DFT results

formula & space group & system & theory & remark & result & lab value \\
\hline
(100) Al$_{9}$TaTi$_{2}$ surface & C2/m, No. 12 & slab thickness = 20.5 Å & r2SCAN+SOC & - & work function φ 4.29 eV & - \\
(001) Sn$_{2}$Cu surface & Pnma, No. 62 & slab thickness = 5.9 Å & SG4 & - & DOS near E$_{F}$ (about ±0.2 eV) 0.484 states/eV per atom & - \\
Co2PtNi2Al5 & P4mm & neutral Al-on-Ni antisite (site 1 of 2), 40-atom cell & r2SCAN & - & mean outward displacement of first-shell atoms from the defect site 0.116 Å; displacement d$_{max}$ of the most displaced host atom 0.346 Å & - \\
In$_{6}$Pd & P4/mmm, No. 123 & neutral Pd antisite on the In site ($\mathrm{Pd_{In}}$) (site 3 of 3), simulation box of 28 atoms & HSE06 & - & DOS near E$_{F}$ (about ±0.4 eV) 0.363 states/eV per atom & - \\
(001) V$_{2}$Ti$_{3}$N$_{4}$ surface & C2/m, No. 12 & slab thickness = 12.4 Å & HSE06 & - & DOS near E$_{F}$ (about ±0.2 eV) 0.330 states/eV per atom & - \\
D019 Mn$_{3}$Ge & - & - & PBEsol+DMFT & - & largest long-lived d-shell local moment in the paramagnetic state 3.062 Bohr magnetons; largest equal-time local magnetic moment of any d shell 3.354 Bohr magnetons & - \\
PtScMg & Pnma, No. 62 & - & r2SCAN & - & lattice constant a 6.670 Å; cell length b 4.115 Å; unit-cell parameter c 8.285 Å & - \\
(100) NiPt$_{2}$Mg surface & I4/mmm, No. 139 & slab thickness = 7.8 Å & HSE06 & doubtful & spin polarization around the Fermi energy -15.30 % & - \\
K2MnGeF6 & R-3 & (10-10) surface, 3.5 Å film & HSE06 & - & computed bandgap energy 4.57 eV & - \\
CrIr2Pd & R-3m & (11-20) surface, 8.0 Å film & PET-OMat-S (machine-learned potential) & - & surface energy 2.39 J/m2 & - \\
MnAu3 & Fmmm & - & HSE06 & - & DOS near E$_{F}$ (about ±0.4 eV) 0.213 states/eV per atom; highest spin moment of any atom 4.572 Bohr magnetons & - \\
hexagonal WSi2 & P6222 & C substituting for Si, 1 in 18 & HSE06 & doubtful: it includes the strain energy of another functional's geometry & energy of substitution 4.07 eV & - \\
KZnP & - & (11-20) film, about 8 Å thick, with Rb for the outermost K & LDA & - & computed bandgap energy 1.08 eV & - \\
NiRu$_{2}$ & Cmcm, No. 63 & - & HSE06 & doubtful: it includes the strain energy of another functional's geometry & formation energy per atom 0.16 eV atom⁻¹ & - \\
hexagonal Sb$_{2}$Te & P$\bar{3}$m1, No. 164 & Ag-for-Sb substitution ($\mathrm{Ag_{Sb}}$) (site 3 of 3), 16.7% Ag substitution & LDA & doubtful: it relaxed to a cell whose proportions differ from the given one's by over 8% & DOS near E$_{F}$ (about ±0.4 eV) 0.529 states/eV per atom & - \\
ScNaP$_{2}$O$_{7}$ & C2, No. 5 & - & HSE06 & - & computed bandgap energy 6.92 eV & - \\
HgCd$_{2}$S$_{2}$Te & I$\bar{4}$m2, No. 119 & - & evGW0@r2SCAN & - & computed largest energy gap near the Fermi level 0.735 eV; computed HOMO-LUMO gap 0.735 eV & - \\
ferroelectric NbLiO$_{3}$ & - & Zn-for-Li substitution ($\mathrm{Zn_{Li}}$), sublattice concentration 1/8 & r2SCAN0 & - & computed HOMO-LUMO gap 0.000 eV & - \\
PtAu3 & C2/m & neutral Au vacancy (site 2 of 3), 32-atom cell & HISS & - & DOS near E$_{F}$ (about ±0.4 eV) 0.180 states/eV per atom & - \\
Co$_{6}$TaTi$_{5}$ & Cmmm, No. 65 & - & PBEsol & without LO-TO splitting & highest-frequency Γ mode without LO–TO splitting 308 cm-1 & - \\
VLiRb$_{2}$O$_{4}$ & Cmc2$_{1}$, No. 36 & neutral missing Rb atom ($\mathrm{Va_{Rb}}$) (7-fold site), simulation box of 32 atoms & DD-RSH-CAM & - & computed largest energy gap near the Fermi level 3.455 eV; net magnetic moment of the simulation cell (spin only) 1 Bohr magnetons; highest spin moment of any atom 0.583 Bohr magnetons & undoped VLiRb2O4 (orthorhombic Cmc21): band gap = 3.8 eV (powder, UV-vis-NIR diffuse reflectance) \\
Ta$_{4}$Se$_{5}$S$_{3}$ & Cm, No. 8 & - & LDA & - & computed bandgap energy 0.00 eV & - \\
Mg2PdAl & P63/mmc & - & HSE06 & - & DOS near E$_{F}$ (about ±0.2 eV) 0.273 states/eV per atom & - \\
Pt$_{2}$Se$_{3}$Te & C2/m, No. 12 & two-dimensional crystal, layer count 1 & HSE06 & - & computed minimum vertical band gap 1.444 eV & - \\